Compound  Symmetry  System  Functional  Remark  Result  expt.
HfTi₂Ru₃Al₆  Imm2  -  PBEsol  -  atomic volume 14.6 Å3/atom  -
monoclinic Ga2S3  Cc  -  r2SCAN+D3(BJ)-ATM  -  calculated VBM–CBM gap 2.33 eV  band gap = 2.8 eV
Ba₃Zn  P4/mmm  -  r2SCAN+SOC  -  mean density of states in a window of roughly ±0.4 eV centred on E_F 1.162 states/eV per atom  -
Ta₄Pt  I4/m  -  r²SCAN  -  E_form -0.30 eV/atom  -
Sn₂Ge₅C  Cmm2  biaxially strained by +1.6% in the (100) plane, cell otherwise fixed  HSE06  -  calculated VBM–CBM gap 0.00 eV  -
lanthanum ditelluride  C2/m  uniaxial strain ε = +0.75% along [100]  r²SCAN  doubtful  average ε_∞ 10.98; orientationally averaged refractive index in the long-wavelength limit 3.314  -
inverse Heusler Fe₂CoSi  F-43m  +1.5% biaxial strain parallel to (001)  PBEsol+SOC  -  magnetization M 1.23 μB per atom  unstrained Fe2CoSi (F-43m): saturation moment per atom = 1.3 μB (polycrystal, 1.8 K, SQUID magnetometry)
palladium  R-3m  -  WC  -  mean density of states in a window of roughly ±0.2 eV centred on E_F 2.277 states/eV per atom  -
MgB₂GeN₄  I-42m  -  PET-OMat-S (machine-learned potential)  -  frequency of the lowest Γ-point optical mode (negative values denote imaginary frequencies) 296.5 cm⁻¹  -
Mg4AuCu  I422  -  r²SCAN  -  unit-cell edge length a 6.500 Å; c-axis length 5.355 Å; crystal density 5.250 g/cm³; mean nearest-neighbor separation 2.735 Å  -
K₅RbTe₂F₂  I4/mmm  -  HSE06  doubtful: it includes the strain energy of another functional's geometry  mixing energy relative to Rb₃TeF and K₃TeF in the Pm-3m structure 4.214 meV per atom  -
NiAu₈  I4/mmm  -  PET-OMat-S (machine-learned potential)  -  E_form 0.02 eV/atom  -
IrCd₂  Fm-3m  -  N12  -  atomic volume 21.1 Å3/atom  -
Na₂AgTlBr₃Cl₃  P1  -  TASK  doubtful: the cell may not be fully relaxed  calculated E_g^dir 1.033 eV  -
Cd₂Zn₃Se₂Te₃  R3m  -  PBEsol  -  frequency of the lowest Γ-point optical mode (negative values denote imaginary frequencies) 22.51 cm⁻¹; isotropic average of the lattice thermal conductivity tensor at 300 K 3.314 W/(m K); phonon thermal conductivity κ_ph in the plane normal to c at 300 K 3.780 W/(m K); average κ_L at 300 K (isotopically pure) 3.368 W/(m K)  -
YInAl2N4  I-4  -  r²SCAN  -  frequency of the lowest Γ-point optical mode (negative values denote imaginary frequencies) 169.4 cm⁻¹  -
CdZnSe₂  P-4m2  +1% biaxial strain parallel to (001)  HSE06  -  calculated E_g^dir 1.825 eV  unstrained CdZnSe2 (alloy, F-43m): band gap = 2.1 eV (experimental value quoted from Adachi's 2009 compilation)
Sr₃BaS₄  P4/mmm  -  MACE-MPA-0+D3(BJ) (machine-learned potential)  -  E_form -2.26 eV/atom  -
Fe2Ni2Tl  R-3m  -  PBEsol  -  elastic stiffness constant C13 118.5 GPa; elastic stiffness constant C33 178.7 GPa; elastic stiffness constant C44 42.87 GPa; highest spin moment of any atom 2.690 Bohr magnetons; Poisson's ratio (Hill) 0.405; aggregate compressional wave velocity V_P 4.250 km s⁻¹  -
TlNbO₄  Pnc2  -  PBEsol  -  polycrystalline transverse sound velocity 2.343 km s⁻¹; Debye temperature (elastic) 335.6 K  -
TlGaSSe  P63mc  -  r2SCAN+D3(BJ)-ATM  -  atomic volume 25.9 Å3/atom  -
CaPtAs₂O₈  C2/m  -1% biaxial strain parallel to (001)  PET-MAD-S 1.6 (machine-learned potential)  -  energy difference ΔE with respect to the unstrained lattice 0.963 meV per atom; average in-plane stress (tensile positive) -1.185 GPa  -
Ca₃Sn₂PbTe₆  C2/m  -  LDA  -  E_form -1.01 eV/atom  -
Nb₂WCN₂  Amm2  sheared by +3% between the [010] and [001] axes  PET-OMat-S (machine-learned potential)  -  energy difference ΔE with respect to the unstrained lattice 5.962 meV per atom; tangential stress 5.751 GPa  -